Simulation summary

Within r2SCAN, a (100) film of ZrPd2Zn2 (about 11 Å thick (on the ordered crystal's own axes)) is found to have a calculated energy gap of 0.00 eV.
Hf3Ni4Ge2Si2 (space group #12) was studied in r2SCAN, where its DOS near E_F (about ±0.4 eV) equals 0.338 states/eV per atom.
AgZnAsO4 (space group I-4) was studied in LDA, where its average electron effective mass equals 0.33 m_e.
Within MS1, antimony replacing silicon (next to 4 Mo, 1 Si and 4 Ti) in Ti2Mo3Si4 (space group #14) (1 in 16) is found to have a DOS near E_F (about ±0.4 eV) of 0.666 states/eV per atom.
Within GW (G0W0 from HSE06), CaB2C2 (space group #140) is found to have a calculated energy gap of 1.29 eV.
Within MS0, Hf8Si (space group #139) (remark: doubtful: it includes the strain energy of another functional's geometry) is found to have a ΔH_f of -0.08 eV/atom.
Within PBEsol, lead replacing zirconium in zirconium monosulfide (ZrS) (space group #129) (1 in 16) is found to have a substitution energy E_sub of 3.48 eV.
Within PET-MAD-S 1.6 (machine-learned potential), V8Al (space group C2/m) is found to have a volume of 13.8 Å³ per atom.
Within r2SCAN, a neutral vacant magnesium site (11-fold site) in BaMg6Ag4 (space group #187) (33-atom cell, from the pure elements) is found to have a defect formation enthalpy ΔH_f of 1.25 eV.
The (110) facet of antifluorite magnesium germanide (6.7 Å film) was studied in r2SCAN, where its surface formation energy equals 0.95 J m-2.
Within HSE06, the (010) facet of AgTeI (space group #12) (6.3 Å film) (remark: doubtful: a missing or small moment may come from starting with too little spin, or none) is found to have a calculated energy gap of 0.00 eV.
MgNiSi (space group P4/nmm) was studied in HSE12s, where its DOS near E_F (about ±0.4 eV) equals 0.370 states/eV per atom.
Within optB88-vdW, a neutral vacant copper site (site 3 of 3) in TiCu3O4 (space group #10) (32-atom cell) (remark: doubtful: the moment doesn't fit the electron count, so bands are partly filled on this k-mesh) is found to have a total spin moment per cell of 2.58 Bohr magnetons and a max. atomic spin moment m_s of 0.536 Bohr magnetons.
Within rVV10, Mo substituting for Te in InSiTe3 (space group P-31m) (1 in 18) (remark: doubtful) is found to have a total spin moment per cell of 2 Bohr magnetons.
Within PBEsol, Pd2Te3 (space group #148) is found to have a volume of 23.4 Å³ per atom.
The (110) facet of YAuCuIn (space group #216) (9.5 Å film) was studied in PBEsol, where its surface formation energy equals 1.23 J m-2.
A sheet of AuInTe2 (space group Pccm) (4 layers) was studied in HSE06+D3, where its nearest-neighbor distance averaged over all atoms equals 2.640 Å, its height difference Δz between the highest and lowest atoms equals 18.59 Å and its average interlayer spacing equals 5.152 Å.
Within HISS+SOC, K6O2Se (space group #162) is found to have a calculated smallest direct gap of 2.511 eV.
Within PBEsol, NaCoNi2O6 (space group #12) is found to have a bulk modulus of 73 GPa.
The (11-20) facet of ZrPd2O6 (space group #162) (7.6 Å film) was studied in r2SCAN, where its E_vac − E_CBM equals 6.49 eV.
Within PBEsol, gold replacing vanadium in zircon-type lutetium orthovanadate (1 in 8) (remark: doubtful) is found to have a calculated largest eigenvalue gap in the neighborhood of the Fermi level of 1.454 eV. Measurements on undoped LuVO4 (I41/amd) find a band gap of 3.76 eV (optical absorption).
Within OFR2, gallium replacing tin (9-fold site) in Ca3Ni2Sn4 (space group #12) (1 in 16) (remark: doubtful: it includes the strain energy of another functional's geometry) is found to have a substitution energy E_sub of -0.04 eV.
The (110) surface of Nb3Ru4Al (space group P4/mmm) (6.5 Å film) was studied in PET-MAD-S 1.6 (machine-learned potential), where its surface formation energy equals 2.30 J m-2.
Within HSE06, InAl8 (space group #139) is found to have a DOS near E_F (about ±0.2 eV) of 0.381 states/eV per atom.